Computed values

Task: estimate the B1WC result for tetragonal copper mercury aluminum selenide (CuHg2AlSe4) (space group I-4) (cell parameters taken from CuHg2AlS4).
Answer: computed smallest direct gap 1.189 eV

Task: estimate the HSE06 result for rhombohedral NbRb3SeTe3 (space group R3m) ((0001) in-plane biaxial strain of +2.4%).
Answer: computed smallest direct gap 1.968 eV

Task: estimate the mTASK result for AlBN2 (space group P-4m2).
Answer: computed smallest direct gap 4.479 eV

Task: estimate the LDA result for CaMg2Sb2 (space group P-3m1) (+2% biaxial strain in the (0001) plane).
Answer: computed smallest direct gap 0.925 eV

Task: estimate the WC result for trigonal indium aluminum nitride (InAl2N3) (space group P-3m1) (+1.6% [11-20] uniaxial strain, lateral dimensions fixed).
Answer: computed smallest direct gap 2.753 eV

Task: estimate the HSE06 result for monoclinic AlIn3Sb3As (space group Cm).
Answer: computed smallest direct gap 0.511 eV

Q: What does DD-PBE0 give for trigonal BTeF (space group P3m1)?
A: The computed smallest direct gap is 3.558 eV.

Task: estimate the HSE06 result for orthorhombic Lu2S2Te (space group Immm).
Answer: computed smallest direct gap 2.875 eV

Q: What does PBEsol give for cubic francium sodium aluminum fluoride (Fr2NaAlF6) (space group Fm-3m)?
A: The computed smallest direct gap is 6.351 eV.

Q: What does PBEsol+D3(BJ) give for trigonal Ga3P2As (space group P3m1) ((0001) biaxial strain, ε∥ = +3%, ε⊥ = 0)?
A: The computed smallest direct gap is 0.800 eV.

Q: What does HISS give for trigonal ZrHf2SSe5 (space group P3m1)?
A: The computed smallest direct gap is 2.241 eV.

Task: estimate the B3PW91 result for trigonal AlIn5As2Sb4 (space group P3m1) ((0001) in-plane biaxial strain of -2%).
Answer: computed smallest direct gap 0.441 eV

Q: What does r2SCAN+rVV10 give for monoclinic PbPtS2Se (space group C2/m)?
A: The computed smallest direct gap is 0.301 eV.

Task: estimate the DD-r2SCANH result for monoclinic SrN3Br (space group P2_1/m).
Answer: computed smallest direct gap 6.635 eV

Q: What does LDA give for trigonal cadmium zinc sulfide (Cd3Zn5S8) (space group P3m1)?
A: The computed smallest direct gap is 1.105 eV.

Q: What does HSE06 give for tetragonal In8As7Sb (space group P-4m2)?
A: The computed smallest direct gap is 0.278 eV.

Task: estimate the PBEsol result for triclinic silver zinc indium telluride (AgZn3InTe5) (space group P1).
Answer: computed smallest direct gap 0.687 eV

Task: estimate the r2SCAN0 result for GaAl3PAs3 (space group Cm) (-1.5% biaxial strain in the (010) plane).
Answer: computed smallest direct gap 3.306 eV

Task: estimate the r2SCAN+D3(BJ) result for triclinic GaCl2I (space group P-1) (at p = 0.5 GPa).
Answer: computed smallest direct gap 3.598 eV

Q: What does HSE06 give for rhombohedral sodium silver fluoride (NaAgF6) (space group R-3) (uniaxially strained by +2% along [1-100])?
A: The computed smallest direct gap is 3.610 eV.

Task: estimate the HSEsol result for orthorhombic radium aluminum indium telluride (RaAlInTe4) (space group I222) (uniaxially strained by -2.4% along [100]).
Answer: computed smallest direct gap 2.188 eV

Q: What does PBEsol give for hexagonal potassium diiodoaurate (space group P6_3/mmc)?
A: The computed smallest direct gap is 3.046 eV.

Task: estimate the evGW@r2SCAN result for zincblende magnesium telluride (uniaxially strained by -1% along [001]).
Answer: computed smallest direct gap 4.404 eV
Measurements on unstrained MgTe (F-43m) find a band gap of 3.67 eV (2 K).

Task: estimate the GW (G0W0 from r2SCAN) result for Ag2ZnSnS4 (space group I-42m) (+1% biaxial strain in the (001) plane).
Answer: computed smallest direct gap 1.310 eV